formula	symmetry	lab value	theory	result
W₂ZnO₆	P4₂/mnm	-	DFT-r2SCAN	K_0 223 GPa
Fe₃Sr₈N₈	C2/m	-	DFT-PBE	E_form -0.62 eV/atom
Cu₅Li₂S₅	P3m1	-	the learned potential PET-MAD, at its own relaxed structure and not DFT's	equilibrium volume predicted by a machine-learned interatomic potential 15.76 Å³/atom; MLIP formation energy (MLIP-relaxed structures) -0.542 eV/atom; formation energy with respect to competing phases, with relaxations and energies from the same ML interatomic potential 42 meV per atom
trirutile zinc tantalate	-	-	DFT-r2SCAN	calculated density 8.42 g/cm³; energy relative to the most stable decomposition products 7 meV per atom; cohesive energy of the solid 6.61 eV/atom
HfTl₂TeO₆	Fm-3m	-	r2SCANh	total magnetic moment per atom 0.00 μ_B/atom
V₂AlO₄	I4₁/amd	-	r2SCAN+U	calculated density 4.53 g/cm³; energy relative to the most stable decomposition products -46 meV per atom; DOS at the Fermi level 0.12 per eV per atom
Cs2TiCl6	Fm-3m	volume 29.64 Å³/atom (diffraction)	DFT-r2SCAN	cell volume per atom 30.7 Å³/atom
GaInTe₂	R3m	-	DFT-r2SCAN	E_form -0.43 eV/atom